Simulation summary

LDA gives Al₃As₇Ga₄ [#8] an E_f of -0.4 eV/atom. PBE predicts that V2Mo2Ge3Si5 [Amm2] has an E_f of -0.3 eV/atom. PET-OMAD-S (machine-learned potential) gives Li₈OS₃ [#221] (biaxially strained by +0.75% in the (001) plane) an energy difference ΔE with respect to the unstrained lattice of 0.508 meV atom⁻¹ and an avg. in-plane stress (+ = tension) of 0.814 GPa. In experiments on NZr (Fm-3m), the volume is 11.99 Å³/atom (diffraction). r2SCAN predicts that B1 NZr has a V/N of 12 Å3/atom. PET-OMat-S (machine-learned potential) gives CdTe₂Zn [#115] a V/N of 33 Å3/atom. LDA predicts that GeO₄Si [#5] (pressure: 6 GPa) (remark: doubtful) has a directionally averaged hole effective mass (harmonic mean) of 2.626 m₀. r2SCAN gives In4BP5 [Cm] (-2% biaxial strain in the (001) plane) a distance from indium to the furthest atom in its first coordination sphere of 2.557 Å and a lattice strain Δd/d_0 of the (001) planes of 1.550 %. LDA predicts that C₂Ge₃Si₃Sn₂ [#160] has a density of electronic states g(E) within roughly 0.2 eV on either side of the Fermi level of 0.131 states/eV per atom. PET-MAD-S 1.6+D3(BJ) (machine-learned potential) predicts that Cd3S2Se [P3m1] (-1% biaxial strain in the (0001) plane) (remark: without LO-TO splitting) has a highest Γ-point phonon frequency of 301 cm^-1. When Ba0.5Sr0.5TiO3 (alloy, Pm-3m) is measured, the optical gap is 3.05 eV (film, spin-coated at 5500 rpm on Si(100), annealed 850 C, reflectance Tauc plot). PBE0 gives BaSrTi2O6 [Fm-3m] (+4.5% biaxial strain in the (001) plane) a computed band gap of 3.7 eV. LAK gives AlGa₃P₃Sb [#156] (remark: doubtful: the gap is so narrow that the bands may be crossed or inverted) a computed band gap of 0.1 eV. PET-OMAD-S (machine-learned potential) gives GeSSe [Cc] (-1% uniaxial strain along [001]) a V/N of 25 Å3/atom. When AlSb (F-43m) is measured, the shear modulus is 32.5 GPa (isotropic average). When AlSb (zincblende, F-43m) is measured, the Young's modulus is 79.4 GPa (isotropic polycrystal average). LDA predicts that AlSb [#205] has an isotropic shear modulus μ (Hill approximation) of 35.12 GPa, an E_Hill of 87.19 GPa, a second-order elastic constant C11 of 100.3 GPa, a second-order elastic constant C12 of 34.11 GPa and a second-order elastic constant C44 of 36.54 GPa. WC predicts that InBP2 [P3m1] has a density of electronic states g(E) within roughly 0.2 eV on either side of the Fermi level of 0.141 states/eV per atom. SevenNet-0 (machine-learned potential) gives C₈GeSn [#160] (remark: without LO-TO splitting) a highest Γ-point phonon frequency of 1533 cm^-1. rSCAN gives Mo₃S₈W [#25] (biaxially strained by +3% in the (010) plane) an electron effective mass m* of 0.58 m₀.